Simulation summary

DFT-PBEsol run on orthorhombic platinum silicide, +3% uniaxial strain along [001] finished: lattice constant a = 5.549 Å, lattice constant b = 3.562 Å, lattice constant c = 6.106 Å, density = 12.28 g/cm³, mean distance to the nearest neighbour = 2.429 Å, shortest distance from Pt to its first shell of neighbours = 2.429 Å; vs measured: PtSi (Pnma): a = 5.595, b = 3.603, c = 5.932 Å (diffraction, on the paper's own axes); unstrained PtSi (MnP type, Pnma): density 12.394 g/cm³ (X-ray density)
DFT-PBE run on trigonal Zn3CdMg2O6 in P3m1, no. 156, +1% biaxial strain in the (11-20) plane finished: lattice constant a = 3.111 Å, lattice constant c = 15.42 Å, density = 5.874 g/cm³, mean distance to the nearest neighbour = 2.171 Å, shortest distance from Cd to its first shell of neighbours = 2.357 Å, longest distance from Cd to its first shell of neighbours = 2.371 Å
DFT-PBE run on tetragonal Ti2TaBa3O9 in P4/mmm, no. 123, -1.5% uniaxial strain along [110] finished: lattice constant a = 4.043 Å, lattice constant c = 12.35 Å, density = 6.850 g/cm³, mean distance to the nearest neighbour = 2.167 Å, shortest distance from Ti to its first shell of neighbours = 1.978 Å, longest distance from Ti to its first shell of neighbours = 2.191 Å
DFT-PBE run on monoclinic GaAl3O6 in Cm, no. 8 finished: lattice constant a = 12.10 Å, lattice constant b = 2.982 Å, lattice constant c = 5.720 Å, density = 4.086 g/cm³, mean distance to the nearest neighbour = 1.812 Å, β of the conventional cell = 103.7 °
DFT-PBE run on cubic GaIn4CuS8 in F-43m, no. 216 finished: lattice constant a = 10.70 Å, density = 4.605 g/cm³, mean distance to the nearest neighbour = 2.432 Å, shortest distance from Cu to its first shell of neighbours = 2.344 Å, longest distance from Cu to its first shell of neighbours = 2.344 Å
DFT-r2SCAN run on monoclinic Mo2WTa in P2/m, no. 10, -1% biaxial strain in the (001) plane finished: lattice constant a = 2.747 Å, lattice constant b = 4.445 Å, lattice constant c = 5.341 Å, density = 14.37 g/cm³, mean distance to the nearest neighbour = 2.733 Å, shortest distance from Mo to its first shell of neighbours = 2.728 Å
DFT-PBEsol run on Al2PSb in P4/mmm finished: lattice constant a = 3.835 Å, lattice constant c = 5.383 Å, density = 4.335 g/cm³, mean distance to the nearest neighbour = 2.692 Å, shortest distance from Al to its first shell of neighbours = 2.692 Å, longest distance from Al to its first shell of neighbours = 2.712 Å
DFT-PBEsol run on monoclinic Pt2Ni2GeSi3 in Pm, no. 6, at 7.5 GPa finished: lattice constant a = 5.790 Å, lattice constant b = 3.461 Å, lattice constant c = 10.57 Å, density = 10.42 g/cm³, mean distance to the nearest neighbour = 2.330 Å, shortest distance from Ni to its first shell of neighbours = 2.244 Å
DFT (LDA) run on hexagonal close-packed silver, -2% biaxial strain in the (0001) plane finished: lattice constant a = 2.778 Å, lattice constant c = 4.713 Å, density = 11.38 g/cm³, mean distance to the nearest neighbour = 2.778 Å, shortest distance from Ag to its first shell of neighbours = 2.778 Å, longest distance from Ag to its first shell of neighbours = 2.850 Å; vs measured: unstrained Ag (Fm-3m): density 10.5 g/cm³ (bulk); unstrained Ag (P63/mmc): a = 2.93, c = 4.79 Å (diffraction)
DFT-PBE run on Dy2Ni12P7 in P-6 finished: lattice constant a = 9.022 Å, lattice constant c = 3.685 Å
DFT-PBEsol run on trigonal Al3P2As in P3m1, no. 156, -1.6% biaxial strain in the (0001) plane finished: lattice constant a = 3.854 Å, lattice constant c = 9.684 Å, density = 2.903 g/cm³, mean distance to the nearest neighbour = 2.370 Å, shortest distance from P to its first shell of neighbours = 2.363 Å, longest distance from P to its first shell of neighbours = 2.369 Å
DFT-PBE run on orthorhombic SnSi3Ge4 in Amm2, no. 38, -1.2% biaxial strain in the (010) plane finished: lattice constant a = 4.017 Å, lattice constant b = 8.202 Å, lattice constant c = 11.39 Å, density = 4.365 g/cm³, mean distance to the nearest neighbour = 2.444 Å, shortest distance from Sn to its first shell of neighbours = 2.568 Å
PBE+D3(BJ) run on W3MoSe8 in Pmm2, at 1.5 GPa finished: lattice constant a = 3.264 Å, lattice constant b = 12.56 Å, lattice constant c = 5.654 Å, density = 9.163 g/cm³, mean distance to the nearest neighbour = 2.528 Å, shortest distance from Se to its first shell of neighbours = 2.524 Å
DFT-PBE run on Au2O3 in Fdd2 finished: lattice constant a = 10.59 Å, lattice constant b = 12.97 Å, lattice constant c = 4.047 Å, density = 10.55 g/cm³, mean distance to the nearest neighbour = 2.000 Å; vs measured: a = 10.52, b = 12.827, c = 3.838 Å (diffraction, on the paper's own axes), density 11.33 g/cm³
DFT-r2SCAN run on cubic tungsten trisulfide (WS3) in Pm-3m, no. 221, -2.4% biaxial strain in the (111) plane finished: lattice constant a = 4.638 Å, density = 4.670 g/cm³, mean distance to the nearest neighbour = 2.319 Å, shortest distance from W to its first shell of neighbours = 2.319 Å, longest distance from W to its first shell of neighbours = 2.319 Å, strain normal to the (111) plane = 2.885 %
DFT-PBE run on CaWO4 in I41/a, -2% biaxial strain in the (001) plane finished: lattice constant a = 5.208 Å, lattice constant c = 11.71 Å, density = 6.020 g/cm³, mean distance to the nearest neighbour = 1.912 Å, shortest distance from Ca to its first shell of neighbours = 2.442 Å, longest distance from Ca to its first shell of neighbours = 2.485 Å; vs measured: unstrained CaWO4 (I41/a): density 6.12 g/cm³ (293 K); unstrained CaWO4 (scheelite, I41/a): a = 5.24, c = 11.38 Å